Computed values

According to optB88-vdW, MgZn2-type CaCd$_{2}$ has a density of states within about 0.4 eV of the Fermi level of 0.478 states/eV per atom.

At the DFT (LDA) level, the (010) surface of ZrTiN (Pmmn) (10.3 Å film) shows a density of states within about 0.2 eV of the Fermi level of 0.768 states/eV per atom.

At the DFT (r2SCAN) level, a substitutional Zn impurity at the Mg site in Mg$_{2}$MoPd$_{9}$ (P4/mmm, No. 123) (1/8 substitution) shows a substitution energy of 0.56 eV.

At the DFT (r2SCAN) level, CdHg$_{3}$S$_{2}$Se$_{2}$ (Amm2, No. 38) shows a shear modulus (Hill average) of 13.74 GPa, a Young's modulus (Hill average) of 37.99 GPa, a Poisson's ratio (Hill average) of 0.382, a longitudinal speed of sound in a polycrystal of 3.205 km/s, a transverse speed of sound in a polycrystal of 1.400 km/s and an elastic Debye temperature of 155.5 K.

At the MACE-MPA-0 (machine-learned potential) level, TiNi3 (I4/mmm) shows a shear modulus (Hill average) of 84.07 GPa, a Young's modulus (Hill average) of 218.2 GPa, an elastic constant C11 of 259.8 GPa, an elastic constant C12 of 134.3 GPa, an elastic constant C13 of 145.9 GPa and an elastic constant C33 of 245.0 GPa.

At the hybrid DFT (HSE06) level, Cd11RuTe12 (C2) shows a calculated widest gap near the Fermi level of 0.460 eV, a calculated gap between filled and empty levels of 0.460 eV and a largest spin moment on one atom of 1.500 μB.

At the r²SCAN+rVV10 level, Fe substituting for Mn in Li2MnSiO4 (Pmn21) (1 in 4) (remark: doubtful) shows a calculated widest gap near the Fermi level of 1.241 eV.

At the DFT (r2SCAN) level, the (010) surface of V$_{5}$Ir (Cmmm, No. 65) (t$_{film}$ = 18.7 Å) shows a density of states within about 0.2 eV of the Fermi level of 0.898 states/eV per atom.

At the DFT (LDA) level, Ta$_{7}$W$_{5}$ (Cmmm, No. 65) shows a density of states within about 0.4 eV of the Fermi level of 0.817 states/eV per atom.

According to DFT (r2SCAN), Rh4Co (R-3m) (remark: doubtful) has a lowest optical phonon at the zone centre (negative if imaginary) of 57.29 cm⁻¹.

At the hybrid DFT (HSE06) level, a substitutional Li impurity at the Zn site (site 3 of 4) in CdZnTe$_{2}$ (Cm, No. 8) (1/12 substitution) shows a calculated widest gap near the Fermi level of 1.635 eV and a calculated gap between filled and empty levels of 0.000 eV.

According to r²SCAN+rVV10, a substitutional Pt impurity at the Si site in ringwoodite (dimagnesium silicate) (1/8 substitution) has a substitution energy of 11.36 eV.

According to DFT (r2SCAN), Pd4Se3S5 (P3m1) (remark: doubtful: it includes the strain energy of another functional's geometry) has a formation energy of -0.26 eV per atom.

At the DFT (r2SCAN) level, the (100) surface of Ti$_{2}$Al$_{5}$ (C2/m, No. 12) (t$_{film}$ = 11.3 Å) shows a work function of 3.71 eV.

According to DFT (PBEsol), Ti$_{6}$GaSn$_{2}$ (P31m, No. 157) has a density of states within about 0.4 eV of the Fermi level of 0.961 states/eV per atom.

At the DFT (PBEsol) level, the (10$\bar{1}$0) surface of Y$_{3}$Cu$_{2}$In$_{3}$ (P$\bar{6}$2m, No. 189) (t$_{film}$ = 19.4 Å) shows a surface energy of 1.45 J/m².

At the RS-DDH level, a neutral Bi antisite on the P site in CaMg$_{2}$PBi (P3m1, No. 156) (simulation box of 45 atoms) (remark: doubtful: the step to a band edge, which was taken from another method's bands, may not hold here) shows a calculated widest gap near the Fermi level of 1.189 eV and a calculated gap between filled and empty levels of 1.189 eV.

According to sX-LDA, the (10$\bar{1}$0) surface of MgCuP (P6$_{3}$mc, No. 186) (t$_{film}$ = 10.2 Å) has a calculated band gap of 0.16 eV.

According to DFT (PBEsol), the (100) surface of PbSnSe$_{2}$ (P4/nmm, No. 129) (t$_{film}$ = 4.4 Å) has a calculated band gap of 1.23 eV.

Measurements on SrAgBi (P63/mmc) find a volume of 29.10 Å³/atom (diffraction). At the AM05 level, SrAgBi (F$\bar{4}$3m, No. 216) shows a volume of 30.0 Å³ per atom.

When CaAl2O4 (P21/c) is measured, the refractive index is 1.643 (at 589 nm, single value). At the HSE06+BSE level, CaAl$_{2}$O$_{4}$ (calcium monoaluminate) (P2$_{1}$/m, No. 11) shows a reflectance at 589 nm of 8.731 % and a refractive index at 589 nm of 1.839.

At the DFT (PBEsol) level, the (001) surface of CeTiGe (P4/nmm, No. 129) (t$_{film}$ = 15.5 Å) shows a work function of 2.43 eV.

According to HISS, a substitutional S impurity at the O site in Ni$_{3}$Sb$_{4}$O$_{6}$F$_{6}$ (I$\bar{4}$3m, No. 217) (1/12 substitution) (remark: not the ground state) has a calculated widest gap near the Fermi level of 4.057 eV, a calculated gap between filled and empty levels of 4.057 eV, a net spin moment of the cell of 12 μB and a largest spin moment on one atom of 1.822 μB.

According to hybrid DFT (HSE06), Zr$_{2}$V$_{2}$CuAg$_{3}$Ga$_{8}$ (Fmm2, No. 42) has a magnetic moment of 0.33 μB per atom.